## Cd3HgS4 (P3m1, no. 156), same cell size and shape as HgZn3S4
PBE results
me*: 0.11 m_e

## Bi2FeO6Sc (R3, no. 146)
PBE results
largest on-site spin moment: 3.717 μ_B

## In3P2Sb (I-4m2, no. 119), at p = 3 GPa
SevenNet-l3i5 (machine-learned potential) results
remark: without LO-TO splitting
highest-frequency Γ mode without LO–TO splitting: 330 1/cm
expt.: In3P2Sb (alloy, F-43m): highest zone-centre phonon 295 cm⁻¹ (film, room-temperature Raman scattering)

## AlN (F-43m), +2% biaxial strain in the (111) plane
GW (G0W0 from PBE) results
calculated minimum vertical band gap: 5.259 eV
expt.: AlN (F-43m): smallest direct gap 5.93 eV (film, spectroscopic ellipsometry)

## AlN3ScY (P3m1, no. 156)
SevenNet-0+D3(BJ) (machine-learned potential) results
B0: 219 GPa

## WMo3N4 (P-3m1), -0.75% uniaxial strain along [0001]
revPBE results
density of states within about 0.2 eV of the Fermi energy: 0.368 states/eV per atom

## Ge7Si2Sn (R3m, no. 160), (0001) biaxial strain, ε = +2%
GFN1-xTB (tight binding) results
density of states within about 0.2 eV of the Fermi energy: 0.048 states/eV per atom

## NaNbWO6 (R3)
SevenNet-0 (machine-learned potential) results
single-crystal elastic constant C11: 140.1 GPa
single-crystal elastic constant C12: 64.03 GPa
single-crystal elastic constant C13: 54.08 GPa
single-crystal elastic constant C33: 170.6 GPa
single-crystal elastic constant C44: -6.50 GPa

## TiW6 (Fmmm, no. 69)
PET-OMAD-S (machine-learned potential) results
softest optical mode frequency at q = 0 (negative if unstable): 44.29 1/cm

## Cd2Mg3O5 (I4/mmm, no. 139)
PBEsol results
me*: 0.23 m_e

## Si7Sn (P-4m2, no. 115), same cell size and shape as GeSi7
PBE results
calculated minimum vertical band gap: 0.239 eV

## O4SiSn (Cmmm, no. 65), (001) biaxial strain, ε = +2.4%
PBE results
volume per atom: 10.6 Å³/atom

## O10Ta3V (Pm, no. 6), (001) biaxial strain, ε = +1.6%
PBEsol results
calculated minimum vertical band gap: 1.526 eV

## ClHLi2 (R-3m, no. 166), ε_[1-100] = +2%, uniaxial
MACE-MPA-0 (machine-learned potential) results
strain energy: 0.328 meV per atom
axial stress under uniaxial loading (tensile positive): 0.311 GPa

## B2O6ZnZr (R-3, no. 148)
PBE results
remark: doubtful
me*: 4.39 m_e

## cubic O3W, uniaxial ε_[111] = +2.4%, ε⊥ = 0
PBE results
mean NN distance: 1.929 angstrom
shortest W–neighbor distance in the first coordination shell: 1.929 angstrom
distance from W to its farthest first-shell neighbor: 1.929 angstrom

## HfO2 (Pbca, no. 61)
vdW-DF-cx results
calculated energy gap: 4.24 eV
expt.: HfO2 (phase not stated): band gap 5.65 eV (indirect)

## InLa2O6Sc (Fm-3m, no. 225)
LAK results
remark: doubtful
harmonic average of the effective mass of holes over crystal directions: 0.854 m_e

## CuIn8Mn2Ni (P422, no. 89)
PW91 results
magnetization M: 0.01 μB per atom

## GeHfRh (P-62m, no. 189), (0001) biaxial strain, ε = +0.75%
PBEsol results
density of states within about 0.2 eV of the Fermi energy: 0.706 states/eV per atom
strain energy: 1.037 meV per atom
average of the two in-plane principal stresses (tension taken as positive): 1.647 GPa

## Co2HgTi (Fm-3m, no. 225)
LDA results
enthalpy of formation: -0.14 eV atom⁻¹

## GaIn3Sb4 (P-43m, no. 215)
PBE results
volume per atom: 35.3 Å³/atom

## PtPdSi (F-43m)
PET-MAD-S 1.6 (machine-learned potential) results
enthalpy of formation: -0.73 eV atom⁻¹

## Al3O6Sc (P-3m1, no. 164)
PBE results
harmonic average of the effective mass of holes over crystal directions: 0.814 m_e